Simulation summary

Within HSEsol, InScN2 in P3m1 (on the lattice of InAlN2) is found to have a calculated E_gap of 2.9 eV.
KLaTi2O6 in P4/mmm, No. 123 was studied in GW (G0W0 from PBE), where its calculated E_gap equals 3.4 eV.
MnFe in P4/mmm, No. 123 was studied in r2SCAN+rVV10 (remark: doubtful), where its calculated E_gap equals 0.0 eV.
SrAl2HfO6 in P4/mmm, No. 123 was studied in HSE06, where its calculated E_gap equals 3.5 eV.
Si2GeO6 in C222, No. 21 ((001) in-plane biaxial strain of -2.4%) was studied in PBE+D3, where its calculated E_gap equals 4.5 eV.
Within r2SCANh, Pd3Nb2Te8 in Pbam, No. 55 is found to have a calculated E_gap of 0.6 eV.
Within HSE06, cubic SrTiO3 (uniaxially strained by +0.5% along [111]) is found to have a calculated E_gap of 3.4 eV. As measured, unstrained SrTiO3 (Pm-3m) has a band gap of 3.2 eV (powder, photoelectrochemical photocurrent spectrum).
Within vdW-DF-cx, ordered W0.25Mo0.75O3 in Pm, No. 6 (uniaxially strained by +1.5% along [100]) is found to have a calculated E_gap of 1.6 eV.
Within PBEsol, C54-TiSi2 (uniaxially strained by +0.75% along [100]) is found to have a calculated E_gap of 0.0 eV. As measured, unstrained TiSi2 (Fddd) has a band gap of 0 eV (a metal, no gap).
Within PBE, MnCo6Pt in P4/mmm (+0.75% biaxial strain in the (100) plane) is found to have a calculated E_gap of 0.0 eV.
ZrSi3O8 in P3m1, No. 156 (keeping the GeSi3O8 lattice) was studied in PBEsol, where its calculated E_gap equals 4.7 eV.
Within r2SCAN, CdIn2S4 in I-4, No. 82 is found to have a calculated E_gap of 2.0 eV. Measurements on CdIn2S4 (thiospinel, Fd-3m) find a band gap of 2.3 eV (powder, UV-vis/NIR diffuse reflectance).
Within PBE0@PBE, tetragonal WO3 in P4/ncc (+3.6% biaxial strain in the (001) plane) is found to have a calculated E_gap of 2.8 eV. When unstrained WO3 (monoclinic, P21/c) is measured, the band gap is 2.61 eV (powder, UV-vis diffuse reflectance).
Ge4SSeTe2 in Pm, No. 6 ((001) in-plane biaxial strain of -0.8%) was studied in HSE06, where its calculated E_gap equals 0.7 eV.
CdPb3Cu2O6 in P4mm, No. 99 (keeping the CdSn3Cu2O6 lattice) was studied in r2SCAN, where its calculated E_gap equals 0.0 eV.
P2Te3 in Pnma (-1% biaxial strain in the (100) plane) was studied in PBE+D3(BJ) (remark: doubtful: the gap is so narrow that the bands may be crossed or inverted), where its calculated E_gap equals 0.1 eV.
Within r2SCAN+D3(BJ), 4H-SnSe2 in P63mc is found to have a calculated E_gap of 0.8 eV. As measured, SnSe2 (phase not stated) has a band gap of 1.0 eV (indirect, bulk).
Within PBE, 2H-Ge ((0001) in-plane biaxial strain of -0.75%) is found to have a calculated E_gap of 0.0 eV.
Within PBEsol+D3(BJ), a nanosheet of SnZnS2 is found to have a calculated E_gap of 1.7 eV.
HfSiO4 in P-4m2, No. 115 (20 GPa) was studied in HSE06@PBE, where its calculated E_gap equals 4.2 eV. Experiment gives HfSiO4 (amorphous) at ambient pressure a band gap of 6.0 eV.
Within PBE, GeSi2 in Cm, No. 8 (6 GPa) is found to have a calculated E_gap of 0.3 eV.
Pb3TiZr2O9 in Cmmm, No. 65 (6 GPa) was studied in LDA, where its calculated E_gap equals 2.4 eV.
alpha-cristobalite-like CO2 was studied in PBE, where its calculated E_gap equals 6.6 eV.
Within HSE06, Na6SbBi in P-6m2, No. 187 (keeping the Na6AsBi lattice) is found to have a calculated E_gap of 0.7 eV.
GeSi9 in I-4 was studied in HSEsol, where its calculated E_gap equals 1.1 eV.
Within r2SCAN, TiNbSi2 in Immm, No. 71 (uniaxial [010] strain of -3.6%, laterally clamped) is found to have a calculated E_gap of 0.0 eV.
Within HSE06@PBE, NiAs-type MgTe ((10-10) in-plane biaxial strain of -1%) is found to have a calculated E_gap of 1.5 eV. In the lab, unstrained MgTe (phase not stated) shows a band gap of 3.6 eV.
Within r2SCAN, FeBiAsS in P4/nmm, No. 129 is found to have a calculated E_gap of 0.0 eV.
LaYO3 in P-3m1, No. 164 was studied in HSE06@PBE, where its calculated E_gap equals 5.8 eV.
Within PBE, ordered Si0.5Ge0.25Sn0.25 in P3m1, No. 156 (uniaxially strained by +1.6% along [11-20]) is found to have a calculated E_gap of 0.0 eV.
Within B3LYP, Co4GeSi3 in R3 (at 7.5 GPa) (remark: doubtful: the step to a band edge, which was taken from another method's bands, may not hold here) is found to have a calculated E_gap of 0.6 eV.
ordered Si0.5Ge0.5 in Pmma, No. 51 was studied in r2SCAN, where its calculated E_gap equals 0.5 eV. Measurements on Si0.5Ge0.5 (alloy, amorphous) find an optical gap of 1.45 eV (film, hydrogenated a-Si,Ge:H, about 50 at.% Ge, glow discharge, Tauc plot).